Simulation summary

[LDA+U] Fe2O5Sr3 (space group Immm), P = 4 GPa: DOS within ~0.2 eV of E_F = 0.090 states/eV per atom, degree of spin polarisation around E_F = 56.80 %, largest local spin magnetic moment μ_spin = 3.659 μB; vs experiment: Fe2O5Sr3 (Immm) at ambient pressure: ordered moment = 2.76 μB (for Fe, 1.4 K, neutron powder diffraction)